- LiMnRhO4 [Imma]: PBE+U maximum site-projected spin moment 3.264 Bohr magnetons
- Pb2TiSnO6 [Pmm2]: DFT (PBEsol) longest O bond length in the first coordination shell 2.140 Å
- MgNiO2 [C2/m], biaxial ε∥ = -0.75%, (001) plane: DFT (PBE) (remark: doubtful) longest Mg bond length in the first coordination shell 2.143 Å, (001) out-of-plane strain 0.511 %
- TiNbCu2 [Pmm2]: DFT (PBE) atomic volume 14.9 A^3/atom
- tin carbide [P63mc], ε_[1-100] = -3%, uniaxial: DFT (PBEsol) mean lateral strain ε_lat 0.680 %
- CdMg3Sn2O8 [Imm2]: DFT (PBEsol) lattice constant a 6.144 Å, lattice constant b 6.327 Å, c lattice constant 8.784 Å, mass density 5.356 g cm⁻³, average distance from each atom to its closest neighbor 2.058 Å, minimum first-shell distance around O 2.032 Å
- ZnInGaTe4 [C2], biaxial ε∥ = +1.5%, (001) plane: DFT (PBEsol) atomic volume 31.8 A^3/atom
- K6TaNbO16 [C2]: DFT (PBE) mass density 3.300 g cm⁻³, average distance from each atom to its closest neighbor 1.862 Å, lattice constant a 10.63 Å, lattice constant b 6.900 Å, c lattice constant 10.62 Å, angle between the a and c axes of the conventional cell 99.01 °
- TaNbC2 [P-6m2]: RPBE atomic volume 11.8 A^3/atom
- Sr2AlSbO6 [Fm-3m], +0.75% uniaxial strain along [110]: DFT (PBE) (remark: doubtful) reciprocal of the direction-averaged inverse hole effective mass 0.955 m₀
- ordered Hf0.5Ti0.5O2 [C2]: B3LYP calculated lowest direct bandgap 4.627 eV
- ordered TiSe0.25Te1.75 [P3m1]: rev-vdW-DF2 mass density 6.043 g cm⁻³, average distance from each atom to its closest neighbor 2.753 Å, lattice constant a 3.709 Å, c lattice constant 26.84 Å, average distance from the Ti site to its 6 nearest neighbors 2.764 Å
- YSc2GaN4 [I4/mmm]: DFT (PBEsol) formation enthalpy -1.42 eV per atom
- TiGeSiN4 [Pm]: DFT (PBEsol) CBM effective mass 1.34 m₀
- Zn3S2Se [Cm], Cm site ordering: DFT (LDA) E − E(Imm2 ordering) 2.684 meV/atom
- GaB4N5 [R3m]: GFN1-xTB (tight binding) CBM effective mass 2.86 m₀
- β-nickel monoaluminide, ε_[111] = -1%, uniaxial: DFT (PBE) atomic volume 12.0 A^3/atom; vs experiment: unstrained NiAl (Pm-3m): volume 11.96 Å³/atom (diffraction)
- ordered Ta0.5Nb0.5P [Pmm2]: r2SCAN+rVV10 formation enthalpy -1.07 eV per atom
- ScN [P63mc], on the lattice of GaN: PBE0 calculated lowest direct bandgap 5.110 eV; vs experiment: unstrained ScN (rock-salt, Fm-3m): smallest direct gap 2.1 eV
- LaYGa2O6 [R32], ε_[0001] = +2%, uniaxial: HSEsol calculated energy band gap 5.53 eV
- HfTi2C3 [P-3m1]: DFT (LDA) mean density of states in a window of roughly ±0.2 eV centred on EF 0.152 states/eV per atom
- ordered W0.375Mo0.625N [P-3m1]: PET-OMAD-S (machine-learned potential) bulk modulus K 355 GPa
- CSi7 [Cm], biaxial ε∥ = -1.5%, (001) plane: DFT (PBEsol) lattice constant a 11.95 Å, lattice constant b 3.573 Å, c lattice constant 6.401 Å, mass density 2.570 g cm⁻³, average distance from each atom to its closest neighbor 2.116 Å, minimum first-shell distance around C 1.897 Å
- Ti4Cr3N7 [C2/m]: SevenNet-l3i5 (machine-learned potential) formation enthalpy -1.18 eV per atom
- CoV2RuO6 [R3]: PET-OMat-S (machine-learned potential) lowest optical phonon frequency at Γ (imaginary shown as negative) 127.8 cm^-1
- LiCrRhO4 [Imma]: PBE+U maximum site-projected spin moment 2.920 Bohr magnetons
- Hf2Ta3WC6 [Cm]: RPBE mean density of states in a window of roughly ±0.4 eV centred on EF 0.317 states/eV per atom
- Ge2Bi2Se2Te3 [Cm]: PET-OMat-S (machine-learned potential) lowest optical phonon frequency at Γ (imaginary shown as negative) -96.26 cm^-1
- CaHgOS [P63mc], +1.6% biaxial strain in the (0001) plane: SevenNet-0 (machine-learned potential) E_strain 3.755 meV/atom, half-trace of the in-plane stress tensor (compression negative) 1.788 GPa
- Zn4Si3GeN8 [P1]: DFT (r2SCAN) lattice constant a 5.066 Å, lattice constant b 5.289 Å, c lattice constant 6.301 Å, mass density 5.216 g cm⁻³, average distance from each atom to its closest neighbor 1.821 Å
- monoclinic tungsten diphosphide, under +3% shear between [010] and [001]: DFT (r2SCAN) mean density of states in a window of roughly ±0.2 eV centred on EF 0.261 states/eV per atom, E_strain 3.377 meV/atom, τ_shear 2.427 GPa
- ordered Sc0.75In0.25N [P4/mmm], ε_[100] = +1%, uniaxial: DFT (LDA) calculated lowest direct bandgap 0.194 eV